We ran hybrid DFT (HSE06) on manganese monoselenide (MnSe) (space group P6_3/mmc) (remark: not the ground state) and found that its N(E) within ~0.2 eV of E_F is 0.107 states/eV per atom, its spin polarization P close to the Fermi level is 24.87 % and its max. atomic spin moment m_s is 4.462 Bohr magnetons.

When FeCoSi (space group P3m1) (+2% biaxial strain in the (11-20) plane, other dimensions held) is calculated with DFT (r2SCAN), the N(E) within ~0.2 eV of E_F is 0.271 states/eV per atom, the spin polarization P close to the Fermi level is 74.09 % and the max. atomic spin moment m_s is 2.879 Bohr magnetons.

We ran r2SCAN+rVV10 on La1 Pb1 Ru1 (space group P4/nmm) (in the LaRuGe lattice) and found that its N(E) within ~0.2 eV of E_F is 0.901 states/eV per atom.

We ran DFT (r2SCAN) on B2 TiPt (space group Pm-3m) and found that its N(E) within ~0.2 eV of E_F is 1.279 states/eV per atom, its average Fermi velocity is 4.180 10⁵ m/s and its E − E(Pmma) is 163.7 meV per atom.

When Ag3 Pt4 Sn1 (space group I4/mmm) (+1.2% biaxial strain parallel to (110)) is calculated with DFT (r2SCAN) (remark: doubtful: the k-mesh, or the interpolation on it, may be too coarse), the N(E) within ~0.2 eV of E_F is 0.340 states/eV per atom.

When Sc1 Te4 (space group P4/mcc) is calculated with WC (remark: doubtful), the N(E) within ~0.2 eV of E_F is 0.350 states/eV per atom.

When Ag2NiAu (space group P4/mmm) (at 6 GPa) is calculated with DFT-PBEsol (remark: doubtful: the average over energy may be far from the value at the Fermi level itself, and can even change the other way), the N(E) within ~0.2 eV of E_F is 0.590 states/eV per atom.

We ran PBEsol+SOC on F6 In1 Mn1 (space group R-3m) and found that its N(E) within ~0.2 eV of E_F is 0.163 states/eV per atom, its max. atomic spin moment m_s is 2.499 Bohr magnetons and its largest absolute orbital contribution to an atom's magnetic moment is 0.022 Bohr magnetons.

We ran DFT-PBEsol on Cu4 La1 Mg2 Sm1 (space group P-6m2) (uniaxial strain ε = -1% along [0001]) (remark: doubtful) and found that its N(E) within ~0.2 eV of E_F is 1.687 states/eV per atom.

We ran hybrid DFT (HSE06) on Hf1 Zn5 Zr4 (space group P4/mmm) (uniaxial strain ε = +0.8% along [100]) and found that its N(E) within ~0.2 eV of E_F is 0.196 states/eV per atom, its energy relative to the unstrained structure is 0.245 meV per atom and its axial stress under uniaxial loading (tensile positive) is 0.573 GPa.

We ran HISS on Al1 O1 Zr2 (space group P6_3/mmc) and found that its N(E) within ~0.2 eV of E_F is 0.384 states/eV per atom.

We ran LDA (VWN) on Hf2 S6 V1 (space group R-3) (at a pressure of 2 GPa) (remark: doubtful) and found that its N(E) within ~0.2 eV of E_F is 0.500 states/eV per atom.

When Cr1 Fe1 Ru2 Ta2 (space group C2/m) is calculated with MS-B86bl (remark: doubtful), the N(E) within ~0.2 eV of E_F is 0.936 states/eV per atom, the spin polarization P close to the Fermi level is -10.03 % and the max. atomic spin moment m_s is 2.089 Bohr magnetons.

As measured, Co4N (Pm-3m) has an ordered moment of 1.43 μB (film, for Co, 300 K, XMCD). We ran GAM on tetracobalt nitride (Co4N) (space group Pm-3m) (+2.25% biaxial strain parallel to (001)) and found that its N(E) within ~0.2 eV of E_F is 1.342 states/eV per atom, its spin polarization P close to the Fermi level is -88.21 %, its max. atomic spin moment m_s is 2.031 Bohr magnetons, its energy relative to the unstrained structure is 11.80 meV per atom and its half-trace of the in-plane stress tensor (compression negative) is 7.856 GPa.

When Ni2CuSn (space group P4/mmm) is calculated with DFT-PBEsol, the N(E) within ~0.2 eV of E_F is 0.553 states/eV per atom, the average Fermi velocity is 4.606 10⁵ m/s and the E − E(Fm-3m) is 20.64 meV per atom.

When Lu2SiSe (space group R-3m) is calculated with r2SCAN+D3(BJ)-ATM, the N(E) within ~0.2 eV of E_F is 0.167 states/eV per atom and the average Fermi velocity is 5.746 10⁵ m/s.